Simulation summary

compound & space group & case & functional & remark & result & measured \\
\hline
Au & Fm-3m & - & PBEsol & - & K_0 176 GPa & bulk modulus = 173.2 GPa (fcc, 293 K) \\
ordered Sn0.2Si0.8C & R3m, no. 160 & +1.6% uniaxial strain along [0001] & PBE & - & cell volume per atom 11.8 Å³ per atom & - \\
B2 AgMg & - & - & r²SCAN & - & ρ 6.119 g/cm3; average nearest-neighbour interatomic distance 2.856 angstrom; unit-cell parameter a 3.298 angstrom; Ag-site bond length averaged over the 8 nearest neighbours 2.856 angstrom & density = 6.111 g/cm³ (beta', single crystal, 77 K), a = 3.305 Å (CsCl type (B2)) \\
CoB & Pnma & -3.6% uniaxial strain along [100] & SevenNet-l3i5 (machine-learned potential) & - & cell volume per atom 7.7 Å³ per atom & unstrained CoB (Pnma): volume = 7.86 Å³/atom (diffraction) \\
KBaZrNbO6 & F-43m & +0.8% biaxial strain in the (001) plane & PBEsol & without LO-TO splitting & maximum zone-center phonon frequency (no LO-TO splitting) 822 1/cm & - \\
indium gallium aluminum arsenide (InGaAl4As6) & C222, no. 21 & - & r²SCAN & - & cell volume per atom 23.7 Å³ per atom & - \\
SnSiO4 & F-43m & - & PET-MAD-S 1.6 (machine-learned potential) & - & K_0 122 GPa & - \\
ordered Mg0.25Zn0.75O & Amm2, no. 38 & -2% uniaxial strain along [010] & HSE06@PBE & - & theoretical band gap 2.97 eV & Mg0.25Zn0.75O (alloy, wurtzite, P63mc): band gap = 3.8 eV (film, 300 K, optical absorption) \\
cobalt zinc oxide (CoZnO2) & P3m1, no. 156 & - & LDA & not the ground state & mean magnitude of the group velocity on the Fermi surface 1.410 10⁵ m/s; electron spin polarization in an energy window around E_F -48.26 %; maximum site-projected spin moment 2.181 Bohr magnetons & - \\
ordered Ga0.5Al0.5Sb & Ima2, no. 46 & - & PET-OMAD-S (machine-learned potential) & - & longitudinal sound velocity v_l (polycrystalline) 4.164 km s⁻¹; aggregate shear-wave velocity V_S 2.378 km s⁻¹; Debye temperature Θ_D from the average sound velocity 256.6 K & - \\
MoSeTe & Pmn2_1, no. 31 & - & PET-MAD-S 1.6 (machine-learned potential) & - & cell volume per atom 21.7 Å³ per atom & - \\
CaFe2SiO6 & Cc & - & PBE+U & - & unit-cell parameter a 10.26 angstrom; lattice parameter b 8.923 angstrom; lattice parameter c 5.457 angstrom; angle β between the conventional lattice vectors a and c 106.8 deg & - \\
ordered Ge0.5Si0.5Sb & R3m, no. 160 & - & revTPSS & doubtful: so small a gap may close between the k-points & theoretical band gap 0.04 eV & - \\
BaO4S & Cmcm, no. 63 & - & PBEsol & - & static ε_r 7.0 & BaO4S (barite, Pnma): static permittivity = 7.3 (powder, commercial mineral filler) \\
F10Ge3Hf & Pmmm, no. 47 & - & GLLB-SC & - & theoretical minimum direct band gap 5.273 eV & - \\
europium magnesium germanide (EuMgGe) & Pnma, no. 62 & - & PBE+U & - & heat of formation -0.56 eV atom⁻¹ & - \\
KCuWN2 & P-4m2 & - & PBE & - & electronic density of states near the Fermi level (within about 0.2 eV) 0.593 states/eV per atom & - \\
ordered GaP0.5As0.5 & Pmn2_1, no. 31 & +2% biaxial strain in the (001) plane, other dimensions held & MACE-MPA-0 (machine-learned potential) & without LO-TO splitting & maximum zone-center phonon frequency (no LO-TO splitting) 327 1/cm & - \\
strontium ruthenium tin oxide (Sr2RuSnO6) & I4/m, no. 87 & +1.6% uniaxial strain along [001] & PBE & - & theoretical band gap 0.00 eV & - \\
Bi2Ge2Te5 & R3m, no. 160 & +0.75% biaxial strain in the (0001) plane & PBE0 & doubtful: the step to a band edge, which was taken from another method's bands, may not hold here & theoretical band gap 0.82 eV & - \\
strontium titanium tin oxide (Sr2TiSnO6) & P4/mmm, no. 123 & - & PBE & doubtful: it includes the strain energy of another functional's geometry & heat of formation -2.63 eV atom⁻¹ & - \\
hexagonal O3Sm2 & P-3m1, no. 164 & on the lattice of Nd2O3 & HSE06 & - & maximum site-projected spin moment 4.911 Bohr magnetons & - \\
TiWO5 & I4mm & - & r²SCAN+rVV10 & - & theoretical minimum direct band gap 1.076 eV & - \\
calcium ruthenium tin oxide (Ca2RuSnO6) & I4/m, no. 87 & - & PBE & not the ground state & heat of formation -1.95 eV atom⁻¹ & - \\
As2Ga3Sb & Cm, no. 8 & - & r²SCAN+D4 & - & theoretical minimum direct band gap 0.251 eV & - \\
cubic SrTiO3 & Pm-3m & - & PBEsol & - & cell volume per atom 11.9 Å³ per atom & volume = 11.91 Å³/atom (diffraction) \\
AgCLiSe3 & Cc, no. 9 & - & LAK & - & theoretical band gap 1.11 eV & - \\
strontium calcium tantalum oxide (SrCaTa2O6) & I-42m, no. 121 & at 12 GPa & PBEsol & - & unit-cell parameter a 5.466 angstrom; lattice parameter c 7.966 angstrom; ρ 8.171 g/cm3; average nearest-neighbour interatomic distance 2.086 angstrom; Ta-site bond length averaged over the 6 nearest neighbours 1.987 angstrom & - \\
ordered Hf0.75Ti0.25N & Pm-3m, no. 221 & +2% biaxial strain in the (111) plane, other dimensions held & SevenNet-0 (machine-learned potential) & - & strain energy 16.66 meV per atom; half-trace of the in-plane stress tensor (compression negative) 11.45 GPa & - \\
rock-salt ScN & Fm-3m & - & PET-OMat-S (machine-learned potential) & - & cell volume per atom 11.5 Å³ per atom & volume = 10.94 Å³/atom (diffraction) \\
hafnium zirconium titanium oxide (HfZrTi2O8) & Pm, no. 6 & +1.6% biaxial strain in the (001) plane & PBE+U & - & CBM effective mass 1.01 m_e & - \\
CdCs2O6S2 & R-3m, no. 166 & - & SevenNet-0+D3(BJ) (machine-learned potential) & - & softest optical mode frequency at q = 0 (negative if unstable) 66.74 1/cm & - \\